Q: What does DFT-r2SCAN give for Sr3Ga9Al2 [Immm]?
A: The electrons per atom (filled shells, Ga 4s) is 1.2, the band centre from the Fermi level (filled shells, Ga 4s) is -6.25 eV, the electrons per atom (filled shells, Ga 4p) is 2.3, the band centre from the Fermi level (filled shells, Ga 4p) is -3.14 eV, the electrons per atom (filled shells, Al 3p) is 2.1 and the band centre from the Fermi level (filled shells, Al 3p) is -3.55 eV.

Q: What does DFT-r2SCAN give for Mg₄NiRh intermetallic [P4/mmm]?
A: The states at the Fermi level per eV per atom of its element (Ni 3d) is 0.53 and the states at the Fermi level per eV per atom of its element (Rh 4d) is 0.26.

Task: estimate the r²SCAN shifted to the HSE06 gap result for the copper magnesium chromium sulfide Cu₂MgCr₄S₈ [R-3m].
Answer: refractive index at 589 nm (across c) 3.54 and refractive index at 589 nm (along c) 3.66

Task: estimate the r²SCAN+rVV10 result for Si2H6Se [P43212].
Answer: mean Bader basin volume (Si) 6.8 Å³, mean Bader basin volume (H) 12.8 Å³ and mean Bader basin volume (Se) 36.0 Å³

Task: estimate the r²SCAN+rVV10 result for C₃₀H₁₄F₁₀ [P-1].
Answer: electron density of states mass 1.7 m_e, effective density of conduction states at 300 K 5.4e+19 per cm³, distance to the next conduction band 0.80 eV, hole mass 0.62 m_e, hole density of states mass 2.0 m_e and effective density of valence states at 300 K 7.1e+19 per cm³

Q: What does DFT-r2SCAN give for Ca₂Pt₃CuGa₄ intermetallic [P-4m2]?
A: The states at the Fermi level per eV per atom of its element (Ca 3d) is 0.40, the states at the Fermi level per eV per atom of its element (Pt 5d) is 0.30, the states at the Fermi level per eV per atom of its element (Cu 3d) is 0.12, the states at the Fermi level per eV per atom of its element (Ga 4s) is 0.068 and the states at the Fermi level per eV per atom of its element (Ga 4p) is 0.51.

Task: estimate the DFT-HSE06 result for Sr₂CdZnO₂S₂ [P3m1].
Answer: calculated least direct gap 3.20 eV and calculated band gap with spin-orbit coupling 3.18 eV

Task: estimate the DFT-HSE06 result for the rubidium iron uranium sulfide RbFeUS₃ [Cmcm].
Answer: calculated band gap 0.0 eV

Q: What does DFT-r2SCAN give for full-Heusler Ru2CrAl [Fm-3m]?
A: The net magnetic moment is 0.0 μB per atom.

Task: estimate the r²SCAN+rVV10 result for AuBi2As [R-3m].
Answer: electrons per atom (filled shells, Au 5d) 9.6, band centre from the Fermi level (filled shells, Au 5d) -4.82 eV, electrons per atom (filled shells, Bi 6s) 1.9, band centre from the Fermi level (filled shells, Bi 6s) -10.98 eV, electrons per atom (filled shells, Bi 6p) 3.0 and band centre from the Fermi level (filled shells, Bi 6p) -3.39 eV

Q: What does DFT-r2SCAN give for BaIn11 [I41/amd]?
A: The field gradient Vzz (Ba) is 2.61 ×10²¹ V/m², the field gradient's asymmetry (Ba) is 0.00, the quadrupole coupling size (Ba) is 14.9 MHz and the highest NQR line (Ba) is 7.43 MHz.

Task: estimate the r²SCAN+rVV10 result for Ba₄In₆Bi₇ intermetallic [Im-3m].
Answer: elastic constant (C11) 55.8 GPa, elastic constant (C12) 27.4 GPa and elastic constant (C44) 17.9 GPa

Task: estimate the r²SCAN shifted to the HSE06 gap result for K2IrTe3O12 [C2/m].
Answer: refractive index at long wavelengths 2.06, electronic permittivity 4.24, refractive index at 589 nm 2.22, birefringence at long wavelengths 0.210, birefringence at 589 nm 0.404 and onset of direct absorption at 1 per μm 1.93 eV

Task: estimate the DFT-r2SCAN result for the silver zinc antimonide AgZnSb [C2/m].
Answer: field gradient Vzz (Ag) 11.1 ×10²¹ V/m², field gradient's asymmetry (Ag) 0.07, field gradient Vzz (Zn) -2.59 ×10²¹ V/m², field gradient's asymmetry (Zn) 0.48, quadrupole coupling size (Zn) 7.64 MHz and highest NQR line (Zn) 2.20 MHz

Task: estimate the DFT-r2SCAN result for HfCo₂SiB [I4mm].
Answer: states at the Fermi level 0.46 per eV per atom

Task: estimate the DFT-r2SCAN result for Cs₂ZrAs₂O₆ [P-3m1].
Answer: electron mass (in the ab plane) 1.1 m_e and electron mass (along c) 2.9 m_e

Q: What does DFT-r2SCAN give for BaNpO₄(OH)·H₂O [P-1]?
A: The mean Bader basin volume (Ba) is 24.3 Å³, the mean Bader basin volume (Np) is 13.8 Å³, the mean Bader basin volume (O) is 16.4 Å³ and the mean Bader basin volume (H) is 2.1 Å³.

Q: What does r²SCAN+U+rVV10 give for C₆H₁₂K₂MnN₈O₁₆ [P-1]?
A: The volume is 10 Å³ per atom.
Experimentally, it has a volume of 10.67 Å³/atom (163 K, diffraction).

Q: What does r²SCAN+rVV10 give for BaPuO₂(TeO₃)₂ [C2/m]?
A: The other spins edge below the valence band top is 0.31 eV and the other spins edge above the conduction band bottom is 0.46 eV.

Q: What does DFT-r2SCAN give for HfZrZn₂Ga₂ intermetallic [P-3m1]?
A: The absorption of a small sphere in water (400 to 700 nm) is 12 μm²/μm³ and the absorption of a small sphere in water (700 to 1350 nm) is 4.8 μm²/μm³.

Task: estimate the DFT-r2SCAN result for LaWBO6 [P21].
Answer: electrons per atom (filled shells, La 5d) 1.0, band centre from the valence band top (filled shells, La 5d) -2.79 eV, electrons per atom (filled shells, La 4f) 0.2, band centre from the valence band top (filled shells, La 4f) -1.78 eV, electrons per atom (filled shells, W 5d) 3.1 and band centre from the valence band top (filled shells, W 5d) -3.61 eV

Task: estimate the DFT-r2SCAN result for NdBN2 [R-3c].
Answer: electron mass (in the ab plane) 0.78 m_e and electron mass (along c) 0.55 m_e

Q: What does DFT-r2SCAN give for Ti₆RhSn₂ intermetallic [P-62m]?
A: The net magnetic moment is 0.0 μB per atom.

Q: What does r²SCAN+rVV10 give for the iron niobium sulfide FeNb₂S₆ [C2/m]?
A: The nearest neighbours (Fe–S) is 2.24 Å and the nearest neighbours (Nb–S) is 2.49 Å.

Task: estimate the r²SCAN+rVV10 result for CsScP2Se3S4 [C2].
Answer: mean Bader charge (Cs) 0.84 e, mean Bader charge (Sc) 1.85 e, mean Bader charge (P) 1.16 e, mean Bader charge (Se) -0.47 e and mean Bader charge (S) -0.90 e

Q: What does DFT-r2SCAN give for ZnGa₁₅ intermetallic [P-6m2]?
A: The states at the Fermi level is 0.38 per eV per atom.

Task: estimate the r²SCAN+U result for Na2CuP4O12 [C2/c].
Answer: mean Bader basin volume (Na) 9.1 Å³, mean Bader basin volume (Cu) 9.6 Å³, mean Bader basin volume (P) 2.9 Å³ and mean Bader basin volume (O) 16.9 Å³

Task: estimate the DFT-r2SCAN result for MgZr₆Zn₅ intermetallic [Immm].
Answer: mean interband ε2 from 800 to 2500 nm 32

Q: What does DFT-r2SCAN give for the lithium yttrium scandium sulfide Li₃Y₂ScS₆ [C2/m]?
A: The hole mass (normal to the ab plane) is 0.46 m_e, the hole mass (along b) is 2.1 m_e and the hole mass (along a) is 2.1 m_e.

Task: estimate the DFT-r2SCAN result for TbAl intermetallic [Pbcm].
Answer: shear modulus 47.1 GPa, Young's modulus 115 GPa, Poisson ratio 0.22, density 6.59 g/cm³, hydrostatic bulk modulus 67.6 GPa and universal anisotropy index 0.13
Experimentally, it has a density of 6.621 g/cm³ (X-ray density).

Task: estimate the r²SCAN + SOC result for SrCaBiSbO6 [P222].
Answer: valence spin splitting 0.00 meV, conduction spin splitting 0.00 meV and conduction spin splitting coefficient α 0.15 eV Å

Q: What does DFT-r2SCAN give for the dysprosium nickel germanide DyNiGe₃ [Cmmm]?
A: The nearest neighbours (Ni–Ge) is 2.28 Å and the nearest neighbours (Dy–Ge) is 3.05 Å.